r2SCAN meta-GGA gives Mg2Zn4Se4STe (space group Cm) an effective mass of electrons of 0.17 mₑ. HSEsol gives Si substituting for N in CuNO3 (space group R-3c) (1 in 8) a theoretical width of the largest electronic gap close to EF of 0.596 eV, a theoretical highest occupied to lowest unoccupied eigenvalue gap of 0.000 eV, a net μ_spin per cell of 0.998 μB and a largest single-site spin moment (m_max) of 0.202 μB. DFT (PBEsol) gives the (010) surface of V9Ir (space group C2/m) (4.2 Å film) a WF of 4.72 eV. r2SCAN meta-GGA gives Mg4Se3S (space group Pm-3m) (remark: doubtful: it includes the strain energy of another functional's geometry) an excess enthalpy over a mechanical mixture of Fm-3m MgSe and Fm-3m MgS of 15.71 meV atom⁻¹. vdW-DF predicts that a neutral Se-site vacancy (VSe) in Cu2Ga2SeTe3 (space group C2) (32-atom cell) has a theoretical width of the largest electronic gap close to EF of 0.314 eV and a theoretical highest occupied to lowest unoccupied eigenvalue gap of 0.314 eV. r2SCAN+SOC predicts that Pt7In (space group Fm-3m) has a density of electronic states g(E) within roughly 0.4 eV on either side of the Fermi level of 0.930 states/eV per atom. HSE06 hybrid DFT predicts that K2PtH4(100) surface (space group P4_2/mnm) (8.3 Å film) has an ionization potential (IP) of 5.47 eV. DFT (PBEsol) gives MgPd2Cu (space group Fm-3m) a formation energy per atom of -0.46 eV atom⁻¹. r2SCAN+D4 gives InAl2P2As(100) surface (space group I-4m2) (6.0 Å film) an electron affinity (EA) of 4.84 eV. DFT (PBEsol) gives a substitutional Pb impurity at the Al site (PbAl) in Ga4AlAsSb4 (space group R3m) (1 in 4) a substitution energy of 1.22 eV. PBEsol+D3 predicts that a sheet of InGa5Te3Se3 (remark: doubtful) has an electron affinity (EA) of 3.71 eV. r2SCAN meta-GGA gives MoMn2Al(110) surface (space group Fm-3m) (6.2 Å film) (remark: doubtful) a magnetization M of 1.55 μB per atom. HSE06 hybrid DFT gives BaVAs2O8(100) surface (space group C2/m) (4.1 Å film) an electron affinity (EA) of 5.79 eV. In experiments on CaGeO3 (P-1), the formation enthalpy is -1280 kJ/mol (298 K, thermochemical tables). HSE06 hybrid DFT predicts that calcium metagermanate perovskite (space group Pnma) has a formation energy per atom of -2.30 eV atom⁻¹. optB86b-vdW predicts that Hf2SnSe6 (space group C2/m) has a theoretical band gap Eg of 0.28 eV. PET-OMat-S (machine-learned potential) predicts that a substitutional W impurity at the Sn site (WSn) in copper zinc tin sulphide (Cu2ZnSnS4) (space group I-42m) (1 in 5) has a substitution energy of 1.30 eV. r2SCAN+D3(BJ) gives a neutral Ga-site vacancy (VGa) in ordered In0.75Ga0.25Se (space group R3m) (32-atom cell) a largest single-site spin moment (m_max) of 0.098 μB. r2SCAN meta-GGA gives a neutral La vacancy in LaMn2BSi2 (space group P4/mmm) (24-atom cell) an average outward displacement of the defect's nearest neighbors of -0.166 Å and a largest displacement magnitude among host-lattice atoms of 0.166 Å. HSE06 hybrid DFT predicts that a substitutional Fe impurity at the Sn site (FeSn) in Sc2TiSnN (space group P4/mmm) (12.5% Fe) (remark: doubtful: the cells may be in different spin or electronic states, so their differences needn't come from the stated change) has a density of electronic states g(E) within roughly 0.4 eV on either side of the Fermi level of 0.369 states/eV per atom. SG4 predicts that PtNi2CuAl4(110) surface (space group P4mm) (10.3 Å film) has a density of electronic states g(E) within roughly 0.2 eV on either side of the Fermi level of 0.376 states/eV per atom. HISS+SOC predicts that the (11-20) surface of TaVMoC2 (space group R3m) (6.0 Å film) has a WF of 3.87 eV. WC predicts that ordered KI0.5Br1.5 (space group C2/m) has an effective mass of electrons of 0.87 mₑ. MS-B86bl predicts that Hf6TiN7 (space group R-3m) has a density of electronic states g(E) within roughly 0.4 eV on either side of the Fermi level of 0.315 states/eV per atom. r2SCAN meta-GGA predicts that iridium (Ir) has a density of electronic states g(E) within roughly 0.4 eV on either side of the Fermi level of 0.849 states/eV per atom.